Calculated properties

Formula	Symmetry	System	experiment	Method	Remark	Result
Sr2Zr2OSe5	Amm2	-	-	HSE06@PBE	-	calculated band gap 1.21 eV
In2Ga3P3As2	Cm	-1.5% biaxial strain in the (100) plane	-	DFT-PBE	-	unit-cell parameter a 13.55 angstrom; unit cell dimension b 4.027 angstrom; c 9.838 angstrom; theoretical density 4.791 g/cm³; nearest-neighbor distance averaged over all atoms 2.425 angstrom; minimum distance from As to its nearest neighbors 2.465 angstrom
As₂MnNi	P3̄m1	-2.4% (0001) biaxial strain	-	MACE-MPA-0 (machine-learned potential)	not the ground state	volume 15.2 Å³ per atom
ZnSiN₂ (zinc silicon nitride)	R3m	-1.2% (0001) biaxial strain	-	DFT (LDA)	-	volume 10.1 Å³ per atom
AgAsCl₆Cs₂	P4/mmm	-	-	DFT-PBEsol	without LO-TO splitting	highest Γ-point phonon frequency 252 1/cm
W3Mo	R-3m	+3.6% biaxial strain in the (11-20) plane	-	DFT (r2SCAN)	-	c 2.849 angstrom; theoretical density 16.22 g/cm³; nearest-neighbor distance averaged over all atoms 2.723 angstrom; minimum distance from Mo to its nearest neighbors 2.723 angstrom; longest Mo bond length in the first coordination shell 2.849 angstrom; lattice strain perpendicular to the (112̄0) planes -2.940 %
Al₄AsNP₂	R3m	-	-	GFN1-xTB (tight binding)	-	lowest zone-centre optic mode frequency (negative when imaginary) 45.41 1/cm
Sc5N4P	C2/m	-0.5% uniaxial strain along [010]	-	LDA (VWN)	-	average DOS within approximately ±0.2 eV of the Fermi level 0.089 states/eV per atom
As₂Co₂H₂O₁₀Pb	C2/m	-	-	DFT-PBE	-	theoretical density 5.523 g/cm³; nearest-neighbor distance averaged over all atoms 1.626 angstrom; unit-cell parameter a 9.074 angstrom; unit cell dimension b 5.991 angstrom; c 7.676 angstrom; angle between the a and c axes of the conventional cell 113.4 deg
C₄GePb₃	R3m	-	-	DFT-PBEsol	-	calculated band gap 0.00 eV
Al₈Ni₂PtRu	C2	-	-	revPBE	-	calculated band gap 0.00 eV
Mo (molybdenum)	-	-	-	revPBE+SOC	-	average DOS within approximately ±0.2 eV of the Fermi level 0.618 states/eV per atom; mean Fermi velocity ⟨vF⟩ 7.985 10⁵ m/s
MnN (manganese mononitride)	P6₃mc	-1% (0001) biaxial strain	-	CHGNet 0.3.0 (machine-learned potential)	-	E(ε) − E(0) 0.504 meV/atom; avg. in-plane stress (+ = tension) -0.933 GPa
RbNaAu6S4	Cm	-	-	HSE06@PBE	-	calculated band gap 1.84 eV
KO₆Sn₂Ti	Amm2	-	-	DFT-PBEsol	-	ΔHf -1.88 eV per atom
As₃Ga₂NSc₂	I4/mmm	-	-	DFT (r2SCAN)	-	calculated band gap 0.00 eV
SnSiGe8C2	Cm	-0.8% biaxial strain in the (010) plane	-	DFT-PBEsol	-	longest Si bond length in the first coordination shell 1.883 angstrom; lattice strain perpendicular to the (010) planes 0.469 %
S₅SeSn₃	P3m1	-	-	DFT (LDA)	-	calculated band gap 0.65 eV
WMoS3Se	P3m1	-	-	GFN1-xTB (tight binding)	doubtful: it relaxed to a cell whose proportions differ from the given one's by over 8%	calculated band gap 0.71 eV
GeSi4C5	P3m1	-	-	DFT (r2SCAN)	-	CBM effective mass 0.37 m0
AsClFe	Pmn2₁	-	-	r²SCAN0	-	calculated band gap 2.31 eV
MoSe₂Te₂W	P3m1	under biaxial strain of +2% in the (0001) plane, other dimensions fixed	-	MS2	-	hole effective mass mh* harmonically averaged over directions 0.974 m0
fluorite-type PtAl2	Fm-3m	-	formation enthalpy -252 kJ/mol, or -0.8706 eV/atom (quoted from the de Boer and Pretorius compilations)	MACE-MPA-0 (machine-learned potential)	-	ΔHf -0.90 eV per atom
PCl3	R-3	at 1 GPa	-	DFT (LDA)	doubtful: it relaxed to a cell whose proportions differ from the given one's by over 8%	CBM effective mass 1.45 m0